DFT results

PBEsol run on Ag3Ni2In (P-6m2, hexagonal), +2% (0001) biaxial strain finished: near-Fermi-level density of states (DOS, window half-width ≈ 0.2 eV) = 0.608 states/eV per atom, average in-plane stress (σxx + σyy)/2 (tensile > 0) = 3.299 GPa
PBE run on Ir2Cu3Al3 (P-6m2, hexagonal), at 8 GPa finished: volume per atom = 14.1 Å3/atom
SCAN run on MgO (Fm-3m, cubic), -1.2% (001) biaxial strain finished: energy difference ΔE with respect to the unstrained lattice = 2.944 meV atom⁻¹, average in-plane stress (σxx + σyy)/2 (tensile > 0) = -4.468 GPa
r2SCAN+rVV10 run on Pb4SSeTe2 (Fmmm) (remark: doubtful: it includes the strain energy of another functional's geometry) finished: ΔHf = -0.57 eV per atom
PBE run on In5BN6 (P3m1, trigonal) finished: volume per atom = 14.5 Å3/atom
PBE run on B19 TiPd, uniaxial [010] strain of +3% (remark: without LO-TO splitting) finished: top zone-centre optical mode = 224 cm-1
r2SCAN run on HfW2Ti5C8 (C2/m) finished: near-Fermi-level density of states (DOS, window half-width ≈ 0.4 eV) = 0.247 states/eV per atom
PBEsol run on CoCr2O4 (F-43m, cubic) (remark: doubtful: it includes the strain energy of another functional's geometry) finished: ΔHf = -1.60 eV per atom; vs measured: CoCr2O4 (Fd-3m): formation enthalpy -1437.5 kJ/mol (298.15 K)
GFN1-xTB (tight binding) run on InGa3AlN5 (R3m, rhombohedral) finished: K0 = 94 GPa
PBEsol run on MnB2 (P6/mmm), -0.8% biaxial strain in the (0001) plane finished: volume per atom = 7.4 Å3/atom; vs measured: unstrained MnB2 (P6/mmm): volume 7.92 Å³/atom (diffraction)
LDA run on TaNb3Co8 (P3m1, trigonal), in the ferromagnetic phase (remark: doubtful: it includes the strain energy of another functional's geometry) finished: ΔHf = -0.26 eV per atom
PBEsol run on weberite-type Y3TaO7 (C2221, orthorhombic) finished: density = 6.447 g/cm3, average nearest-neighbor distance ⟨dNN⟩ = 2.089 Å, lattice parameter a = 7.468 Å, b-axis length = 10.44 Å, c = 7.398 Å, average distance from the Y site to the atoms in its nearest-neighbour shell = 2.319 Å; vs measured: a = 7.424, b = 10.476, c = 7.452 Å (diffraction, on the paper's own axes)
PBE run on FeRu (P4/mmm, tetragonal), uniaxial [100] strain of -0.5% (remark: doubtful) finished: calculated Eg = 0.00 eV
GLLB-SC run on ZnTe (F-43m) finished: calculated Eg = 1.75 eV; vs measured: band gap 2.25 eV (zinc blende)
PBE+D3 run on ZnSiO3 (R32, rhombohedral) (remark: doubtful: it includes the strain energy of another functional's geometry) finished: ΔHf = -2.08 eV per atom; vs measured: ZnSiO3 (orthorhombic, Pbca): formation enthalpy -1232 kJ/mol
PBE0@PBE run on LiBiO3 (R-3c, rhombohedral) finished: calculated Eg = 2.38 eV; vs measured: LiBiO3 (Pccn): optical gap 1.8 eV (diffuse reflectance)